Computed values

Ag2CuSn (P21/m); r2SCAN+D3(BJ) (remark: doubtful: it includes the strain energy of another functional's geometry); ΔE_f 0.1 eV/atom
ordered W0.5Mo0.5S0.25Se1.75 (P3m1, no. 156); DFT-PBE (remark: doubtful: it includes the strain energy of another functional's geometry); ΔE_f -0.6 eV/atom
Ba2BiO6Ta (P4/mmm, no. 123); DFT-PBE (remark: doubtful: it includes the strain energy of another functional's geometry); ΔE_f -2.4 eV/atom
yttrium orthoaluminate (YAlO3) (R32, no. 155); MACE-MPA-0 (machine-learned potential); Voigt–Reuss–Hill shear modulus 75.18 GPa; VRH Young's modulus 197.1 GPa; second-order elastic constant C11 305.6 GPa; second-order elastic constant C12 140.6 GPa; second-order elastic constant C13 114.0 GPa; second-order elastic constant C33 234.0 GPa
HfMoCAs (P3m1); DFT-r2SCAN; D(E) averaged from about 0.2 eV below to about 0.2 eV above E_F 0.443 states/eV per atom; Fermi velocity averaged over the Fermi surface 3.434 10⁵ m/s
IrMo (R-3m, no. 166), ε_biax = +1.5% in the (0001) plane; DFT-PBE; calculated E_g 0.0 eV [observed: unstrained IrMo (Pmma): band gap 0 eV (a metal, no gap)]
ordered CdS0.5Se0.5, 2D form; DFT-PBEsol; calculated direct band gap 1.774 eV
MgO6Pr2Sn (P4/mmm, no. 123); DFT-PBEsol; atomic volume 12 A^3/atom
AgMgSnZn (F-43m, no. 216); DFT-PBEsol; atomic volume 19 A^3/atom
ordered Cd0.5Hg0.25Zn0.25S (P3m1, no. 156); DFT-PBE; ΔE_f -0.5 eV/atom
Ba4InNbO8 (C2/m), at 6 GPa; DFT-PBE; atomic volume 16 A^3/atom
insizwaite (platinum dibismuthide); DFT-PBE; atomic volume 27 A^3/atom [observed: volume 25.09 Å³/atom (diffraction)]